At the r²SCAN level, the point defect Sr_Ca (14-fold site) in Ca9Sn3O2 [P-3m1] (1 of 18 replaced) shows a cell length a of 6.931 Å, a c-axis lattice parameter of 8.491 Å, an average distance from the impurity site to the 2 nearest atoms of 2.547 Å and a relative change in volume per atom of 1.352 %.
According to r²SCAN, Nb9NiPt17 [Imm2] has a cell length a of 8.400 Å, a lattice constant b of 11.88 Å and a c-axis lattice parameter of 8.488 Å.
At the r²SCAN level, YSc2Zn [P4/mmm] shows a cell length a of 3.352 Å and a c-axis lattice parameter of 8.482 Å.
According to r²SCAN, the point defect In_Ge (next to 4 Sn) in Sn5Ge7 [P3] (1 of 21 replaced) has a cell length a of 7.392 Å, a c-axis lattice parameter of 7.115 Å, an average distance from the impurity site to the 4 nearest atoms of 2.731 Å and a relative change in volume per atom of 1.081 %.
At the HSE level, alpha-BiSeO3Cl shows a cell length a of 6.729 Å, a lattice constant b of 8.027 Å and a c-axis lattice parameter of 8.669 Å. When it is measured, a = 6.353, b = 7.978, c = 8.651 Å (single crystal, 295 K, single-crystal X-ray diffraction, on the paper's own axes).
At the r²SCAN level, Pt2AgB [R3m] shows a cell length a of 3.121 Å, a c-axis lattice parameter of 20.44 Å, a mass density of 14.70 g/cc, a mean distance to the closest neighbouring atom of 2.328 Å and a separation of the closest pair of atoms of 2.147 Å.
According to r²SCAN, the point defect Sn_Bi in CsNaTlBi [R3m] (1 of 8 replaced) has a cell length a of 5.307 Å, a c-axis lattice parameter of 20.73 Å, an average distance from the impurity site to the 6 nearest atoms of 3.182 Å and a relative change in volume per atom of -0.045 %.
At the r²SCAN level, ordered InAs0.4Sb0.6 [Cm] shows a cell length a of 14.96 Å, a lattice constant b of 4.516 Å, a c-axis lattice parameter of 11.04 Å, a mass density of 5.579 g/cc, a mean distance to the closest neighbouring atom of 2.706 Å and a conventional unit cell angle β of 119.6 °.
At the GGA-PBEsol level, VNb4O12 [P1] shows a cell length a of 5.061 Å, a lattice constant b of 5.527 Å and a c-axis lattice parameter of 7.642 Å.
At the HSE level, the point defect S_N (site 1 of 4) in GeSiN2O [Pc] (1 of 16 replaced) shows a cell length a of 5.163 Å, a lattice constant b of 8.321 Å, a c-axis lattice parameter of 5.705 Å, an average distance from the impurity site to the 3 nearest atoms of 2.315 Å and a relative change in volume per atom of 4.268 %.
At the r²SCAN level, the point defect N_O in SrRuOsO6 [P312] (N doping level: 5.56%) (remark: doubtful) shows a cell length a of 5.264 Å, a c-axis lattice parameter of 5.223 Å, an average distance from the impurity site to the 2 nearest atoms of 1.834 Å and a relative change in volume per atom of 0.064 %.
According to r2SCAN+D3(BJ), the point defect Sb_Se (site 3 of 4) in ordered In0.25Ga0.75Se [Imm2] (1 of 16 replaced) has a cell length a of 3.860 Å, a lattice constant b of 32.17 Å, a c-axis lattice parameter of 6.655 Å, an average distance from the impurity site to the 3 nearest atoms of 2.639 Å and a relative change in volume per atom of 0.578 %.
At the r²SCAN level, the point defect Ca_Y in YP5 [P2_1/m] (1 of 6 replaced) shows a cell length a of 4.974 Å, a lattice constant b of 9.435 Å, a c-axis lattice parameter of 5.384 Å, an average distance from the impurity site to the 8 nearest atoms of 3.041 Å and a relative change in volume per atom of 0.375 %.
At the r²SCAN level, Co [Fm-3m] shows a cell length a of 3.514 Å. As measured, it has a = 3.544 Å (γ (β), face-centered cubic).
According to r²SCAN, CoPd2Sb8 [P-1] has a cell length a of 5.578 Å, a lattice constant b of 6.599 Å, a c-axis lattice parameter of 7.511 Å, a mass density of 7.966 g/cc, a mean distance to the closest neighbouring atom of 2.608 Å and a mean nearest-neighbor distance d_NN(Sb) of 2.597 Å.
According to GGA-PBEsol, Ir substituting for Co in B2 CoGa [Pm-3m] (1 in 16) has a cell length a of 2.854 Å, an average distance from the impurity site to the 8 nearest atoms of 2.534 Å and a relative change in volume per atom of 1.545 %.